DFT results

## InSb2Se4Br [C2/m]
HSEsol results
calculated smallest direct gap: 1.65 eV
experiment: band gap 1.35 eV (UV-vis diffuse reflectance)

## tetragonal TbPO4
HSE06+D3 results
formation enthalpy: -3.26 eV atom⁻¹
experiment: formation enthalpy -1969 kJ/mol, or -3.401 eV/atom (powder, 298.15 K, oxide-melt solution calorimetry)